Ga4PN3 (No. 215)
functional: SCAN
average volume per atom: 13.4 Å^3/atom

Ga2TeSe, 2D slab
functional: DFT-PBEsol
remark: without LO-TO splitting
highest phonon wavenumber at q = 0 (without LO–TO splitting): 297 cm⁻¹

KLaAu4O8 (No. 82), +2% biaxial strain in the (001) plane, other dimensions held
functional: DFT-PBEsol
strain energy per atom: 6.311 meV per atom
average in-plane stress (tensile positive): 3.752 GPa

HgAs2O6 (P-31m), +2.25% biaxial strain in the (0001) plane
functional: PET-OMat-S (machine-learned potential)
remark: without LO-TO splitting
highest phonon wavenumber at q = 0 (without LO–TO splitting): 675 cm⁻¹

PdRuNi2Ge2Si2 (No. 6), at 10 GPa
functional: PET-OMat-S (machine-learned potential)
average volume per atom: 13.2 Å^3/atom

RuWCrN3 (No. 156)
functional: DFT (LDA)
remark: doubtful: it includes the strain energy of another functional's geometry
formation energy per atom: -0.37 eV/atom

Ba2SrRu3O9 (P4/mmm)
functional: MACE-MPA-0 (machine-learned potential)
isotropic shear modulus μ (Hill approximation): 59.53 GPa
Young's modulus (Voigt–Reuss–Hill average): 159.2 GPa
c11: 223.5 GPa
c12: 133.1 GPa
c13: 130.6 GPa
c33: 226.8 GPa

HfZrNb2O8 (P2/m)
functional: DFT-PBE
shortest center-to-vertex distance in the Nb coordination polyhedron: 2.168 Å
maximum distance from Nb to its first-shell neighbors: 2.181 Å

Hg4SSe3 (No. 156), +2.4% biaxial strain in the (0001) plane, other dimensions held
functional: WC
calculated band gap: 0.00 eV

MoReTe4 (No. 187)
functional: r2SCAN+rVV10
magnetization M: 0.17 μB per atom

Mg2Cd2CaZnSe6 (No. 8)
functional: DFT-r2SCAN
average volume per atom: 27.9 Å^3/atom

Ba2ZrPbO6 (No. 225), -1.5% biaxial strain in the (111) plane
functional: DFT-PBEsol
strain energy per atom: 5.866 meV per atom
average in-plane stress (tensile positive): -3.968 GPa

Ta5TiC6 (No. 12), +2.4% biaxial strain in the (001) plane
functional: DFT-PBEsol
DOS near EF (about ±0.4 eV): 0.314 states/eV per atom
strain energy per atom: 24.20 meV per atom
average in-plane stress (tensile positive): 14.48 GPa

hexagonal ZnSe, +3% biaxial strain in the (0001) plane
functional: DFT-r2SCAN
average volume per atom: 23.6 Å^3/atom
experiment: unstrained ZnSe (P63mc): volume 22.39 Å³/atom (diffraction)

Tl3Cl2Br (No. 187)
functional: GLLB-SC
directional harmonic mean hole mass ⟨1/mh*⟩⁻¹: 0.534 m₀

WMo3S2Se6 (Cm), -1.5% biaxial strain in the (100) plane
functional: GFN1-xTB (tight binding)
remark: doubtful: it relaxed to a cell whose proportions differ from the given one's by over 8%
average volume per atom: 18.7 Å^3/atom

BaTi2ZrO6 (No. 155), at 6 GPa
functional: DFT-r2SCAN
DOS near EF (about ±0.2 eV): 0.357 states/eV per atom
near-EF spin polarization: 89.16 %
highest spin moment of any atom: 0.734 Bohr magnetons

beta-quartz SiO2
functional: DFT-r2SCAN
calculated band gap: 6.29 eV
experiment: SiO2 (phase not stated): band gap 9.0 eV (indirect)

Nb2VN3 (Immm), at 1.5 GPa
functional: BLYP
remark: doubtful
average volume per atom: 10.7 Å^3/atom

MgSiN2 (No. 160)
functional: DFT-PBE
D_calc: 3.002 g/cc
mean nearest-neighbour (NN) spacing: 1.798 Å
unit-cell parameter a: 3.103 Å
lattice parameter c: 16.00 Å
average distance from the Si site to its first coordination shell: 1.651 Å
experiment: MgSiN2 (Pna21): density 3140 kg/m³ (ceramic, 300 K)

Ti5C2N3 (No. 166)
functional: GFN1-xTB (tight binding)
remark: without LO-TO splitting
highest phonon wavenumber at q = 0 (without LO–TO splitting): 524 cm⁻¹

GeSi2N4 (No. 11), -3.6% biaxial strain in the (001) plane
functional: GFN1-xTB (tight binding)
average volume per atom: 11.3 Å^3/atom

Sn4S5Se3 (Cm), -1% biaxial strain in the (001) plane
functional: DFT-PBE
average volume per atom: 25.8 Å^3/atom

GaAlO3 (R32)
functional: DFT-PBEsol
remark: doubtful
directional harmonic mean hole mass ⟨1/mh*⟩⁻¹: 1.737 m₀